Calculated properties

Within r2SCAN, the (103) surface plane of PbZr₂O₂ [I4/mmm] is found to have a work function of 3.81 eV.
K2Zn3O4 [C2/c] was studied in HSE06, where its volume equals 14.8 Å³/atom.
Within r²SCAN, without spin-orbit coupling, over all directions, Cd2Ge2AsP3 [C2] is found to have a mean electron effective mass of 0.09 m_e.
GeSiTe₃ [P3̄1m] was studied in r2SCAN, where its formation energy equals -0.06 eV/atom.
Within r2SCAN, NiRh₈ [I4/mmm] is found to have a bulk modulus of 272 GPa.
An oxygen interstitial in ZnTi₆N₄ [Cmcm] was studied in r2SCAN, where its binding energy of one added O atom equals 3.29 eV, its volume that one added O atom takes up equals 7.9 Å³ and its change of the cell's net moment with one O atom added equals 0.00 μB.
Within r2SCAN, the (213̄1) surface plane of Mg₂In [P6̄2m] is found to have a surface energy of 0.70 J/m2.
SrMg₂Ga₂N₄ [P4/m] was studied in r2SCAN, where its bulk modulus equals 130 GPa.
Within r2SCAN, the (111) surface plane of Hf₂NiP [P2₁/m] (NSP calculation) is found to have a work function of 3.90 eV.
Nb2Mn3Al [P63/mmc] was studied in r2SCAN, where its energy of the cheapest swap of two unlike atoms equals 0.19 eV.
Within r²SCAN+rVV10, the (100) surface plane of lead-tin yellow type I (Pb₂SnO₄) [P4₂/mbc] is found to have a surface energy of 0.56 J/m2.
Within r2SCAN, the (100) surface of Zr4PtGa [P4/mcc] is found to have a work function of 3.79 eV.
InSbO₄ (indium antimonate) [P2₁/c] (NSP calculation) was studied in r2SCAN, where its formation energy equals -1.72 eV/atom.
Within HSE06, BaGa2As2 [P21/c] is found to have a calculated band gap of 1.74 eV.
The (100) surface plane of Hg₄BeSe₅ [I4̄] was studied in r²SCAN+rVV10, where its semilocal electron affinity equals 5.22 eV and its semilocal ionisation energy equals 5.34 eV.
Within r2SCAN, TiRh₂Cu [P4/mmm] is found to have a bulk modulus of 216 GPa.
The (310) surface plane of Y₅InTe₄ [I4/m] was studied in r²SCAN+rVV10, where its work function equals 3.33 eV.
CrSi (chromium monosilicide) [P2₁3] was studied in r2SCAN (remark: the magnetic order is undecided), where its largest atomic moment equals 2.04 μB, its magnetisation equals 0.28 T, its size of the spin polarisation at Fermi level equals 6 % and its lead of parallel spins over the best other order equals -21 meV per magnetic atom.
Sm₂MnTiO₆ [P2₁/c] was studied in r²SCAN+U+rVV10, where its volume equals 12.1 Å³/atom. In the lab, it shows a volume of 12.14 Å³/atom (diffraction).
Within r2SCAN, melilite-type Nd₂Be₂GeO₇ is found to have a volume of 11.8 Å³/atom.
Mg3V4(PO4)6 [P-1] was studied in r²SCAN+U, where its volume equals 11.0 Å³/atom.
Within r2SCAN, ramsayite (Na₂Ti₂Si₂O₉) is found to have a formation energy of -3.01 eV/atom.
double perovskite Ca₂ZnWO₆ (ion: Cu, by: interstitial, directions: 1) was studied in a learned potential (on structures that it relaxed and DFT didn't), where its migration barrier for interstitial Cu along the easiest path, by a learned potential equals 0.63 eV.
Within r2SCAN, the (001) surface plane of SrRhGa₄Ge₂ [P4/mmm] is found to have an adsorption energy of whole N2 in r2SCAN of -0.19 eV.
Within RPA, on RPBE's structures, the (101̄4) surface plane of TaNbC₂ [R3̄m] (sites: 1) is found to have an adsorption energy of H in the RPA of 0.14 eV.
Within r2SCAN, Hf₂Te [P6₃/mmc] is found to have a bulk modulus of 106 GPa.
The (10-11) surface of Li3Tm4Te8 [P-3m1] was studied in r²SCAN+rVV10, where its surface energy equals 0.52 J/m2.
Within HSE06, Ge₃P₄ [P4̄3m] is found to have a calculated least direct gap of 0.81 eV and a calculated band gap with spin-orbit coupling of 0.77 eV.
Within r2SCAN, the (411) surface of Pd8Si [I4/mmm] is found to have a work function of 4.84 eV.
Within r²SCAN+U, Fe₇Ti₃O₁₅ [P1̄] (remark: the magnetic order is undecided) is found to have a largest atomic moment of 3.90 μB, a magnetisation of 0.18 T and a lead of parallel spins over the best other order of -143 meV per magnetic atom.
LiTmSiO₄ [Pnma] was studied in HSE06 (remark: 4f levels left out), where its calculated band gap equals 6.65 eV.
Within r²SCAN+rVV10, BaSr₂Y₂Cu₂PtO₁₀ [Cm] is found to have a density-of-states mass of the electrons of 10.10 mₑ, a density-of-states mass of the holes of 4.34 mₑ, an electrons' least distance to the next band, among the states near their edge of 0.96 eV, an electron mass in the lightest direction of 4.83 mₑ, a distance from the electrons' edge to the other spin's of 0.09 eV and an electrons' distance to the next band at their edge of 1.43 eV.